Simulation summary

Q: What does GGA-PBE give for Sn3Si (space group P3m1, no. 156) (remark: without LO-TO splitting)?
A: The ω_max(Γ) is 312 cm⁻¹.

Task: estimate the LDA result for ZrMoN2 (space group P-3m1, no. 164) (remark: without LO-TO splitting).
Answer: ω_max(Γ) 588 cm⁻¹

Task: estimate the GGA-PBE result for Pd2Ni2SiGe3 (space group Pm, no. 6) (biaxially strained by +3.6% in the (001) plane).
Answer: DOS near E_F (about ±0.2 eV) 0.299 states/eV per atom, E(ε) − E(0) 18.16 meV/atom and average in-plane normal stress (+ tensile, − compressive) 5.104 GPa

Task: estimate the GGA-PBEsol result for AlSb (space group F-43m) (+1.5% biaxial strain in the (111) plane) (remark: without LO-TO splitting).
Answer: ω_max(Γ) 308 cm⁻¹
In the lab, unstrained AlSb (F-43m) shows a highest zone-centre phonon of 319 cm⁻¹ (infrared reststrahlen reflectivity).

Q: What does PET-MAD-S 1.6 (machine-learned potential) give for Cd2STe (space group P3m1, no. 156) (P3m1 atomic arrangement with 25% mixed pairs)?
A: The atomic volume is 30.0 A^3/atom.

Q: What does rev-vdW-DF2 give for AgF (space group I4/mmm)?
A: The atomic volume is 15.6 A^3/atom.
Measurements on AgF (Fm-3m) find a volume of 14.89 Å³/atom (diffraction).

Q: What does PBE+U give for GdAg3P3 (space group Cmcm, no. 63)?
A: The enthalpy of formation is -0.18 eV atom⁻¹.

Task: estimate the PBE+D3(BJ) result for Ga6TeS2Se3 (space group P321) (-3.6% biaxial strain in the (0001) plane).
Answer: ε_⊥ (normal to the (0001) plane) 2.239 %